First-principles data

As measured, Fe2MnSi (Fm-3m) has a volume of 10.92 Å³/atom (diffraction). Within DFT-LDA, L21 Fe2MnSi is found to have a V/N of 10.2 Å3/atom.
Within PET-MAD-S 1.6+D3(BJ) (machine-learned potential), P2S3 [P-1, #2] is found to have a V/N of 22.8 Å3/atom.
Si3Ge [P-4m2] was studied in PW91, where its V/N equals 21.2 Å3/atom.
Within MACE-MPA-0 (machine-learned potential), CGe3PbSi3 [Cm, #8] (remark: doubtful: it relaxed to a cell whose proportions differ from the given one's by over 8%) is found to have a V/N of 20.3 Å3/atom.
Experimentally, AlPO4 (P3121) has a volume of 12.89 Å³/atom (diffraction). Within PBE+D3, cristobalite-type AlPO4 [I-4] is found to have a V/N of 14.7 Å3/atom.
Ge3N8Si3 [R-3m, #166] was studied in GGA-PBE, where its V/N equals 9.3 Å3/atom.
In2Ga4AsP5 [Cm] was studied in SevenNet-l3i5 (machine-learned potential), where its V/N equals 23.1 Å3/atom.
Experimentally, Ag (P63/mmc) has a volume of 18.04 Å³/atom (diffraction). dhcp Ag was studied in PW91, where its V/N equals 18.0 Å3/atom.
MgCuIn4S8 [F-43m] was studied in DFT-LDA, where its V/N equals 20.9 Å3/atom.
Within GGA-PBEsol, the tin germanide SnGe [P63mc, #186] is found to have a V/N of 28.5 Å3/atom.
B1 CHf was studied in PBE+rVV10L, where its V/N equals 12.5 Å3/atom.
Ge2Si6TaTi3 [C2, #5] was studied in PET-OMat-S (machine-learned potential), where its V/N equals 14.8 Å3/atom.
Within SevenNet-0+D3(BJ) (machine-learned potential), Ga4Se3Te [P2/m, #10] is found to have a V/N of 25.9 Å3/atom.
GdYGe2 [Amm2] was studied in r2SCAN meta-GGA, where its V/N equals 23.1 Å3/atom.
Ba6O3Pb4SSr6 [Fmm2, #42] was studied in SevenNet-0 (machine-learned potential), where its V/N equals 33.1 Å3/atom.
Within MACE-MPA-0 (machine-learned potential), AlBiGaSb [R3m, #160] is found to have a V/N of 31.5 Å3/atom.
In the lab, LaTaO4 (Cmc21) shows a volume of 13.70 Å³/atom (diffraction). the lanthanum tantalum oxide LaTaO4 [C2/m, #12] was studied in GGA-PBE, where its V/N equals 16.9 Å3/atom.
the cadmium zinc selenide CdZnSe2 [P3m1, #156] was studied in Stillinger-Weber (force field), where its V/N equals 25.1 Å3/atom.
Experimentally, Al (Fm-3m) has a volume of 16.60 Å³/atom (diffraction). dhcp Al was studied in GGA-PBEsol, where its V/N equals 16.2 Å3/atom.
BInP2 [P3m1, #156] was studied in PET-MAD-S 1.6 (machine-learned potential), where its V/N equals 18.1 Å3/atom.
Within SevenNet-0+D3(BJ) (machine-learned potential), the indium gallium selenide InGaSe2 [Cm, #8] is found to have a V/N of 27.3 Å3/atom.
In experiments on GaNb3 (Pm-3n), the volume is 17.21 Å³/atom (diffraction). Within GGA-PBEsol, A15 GaNb3 [Pm-3n, #223] is found to have a V/N of 16.8 Å3/atom.
Ga4In2S3Se3 [Cm, #8] was studied in r2SCAN+D3(BJ), where its V/N equals 24.6 Å3/atom.
Within r2SCAN+D3(BJ), Sb4Se3Te3 [C2/m, #12] is found to have a V/N of 29.9 Å3/atom.